According to PET-MAD-S 1.6 (machine-learned potential), TaWGeSi3 [P4mm] (-0.8% biaxial strain in the (100) plane) has an E_strain of 2.209 meV per atom and an average in-plane stress (tensile positive) of -3.215 GPa.

At the r2SCAN-L level, CoPt [Pmma, No. 51] shows a magnetization M of 1.20 μB/atom. When CoPt (P4/mmm) is measured, the saturation moment per atom is 1.2 μB (magnetization).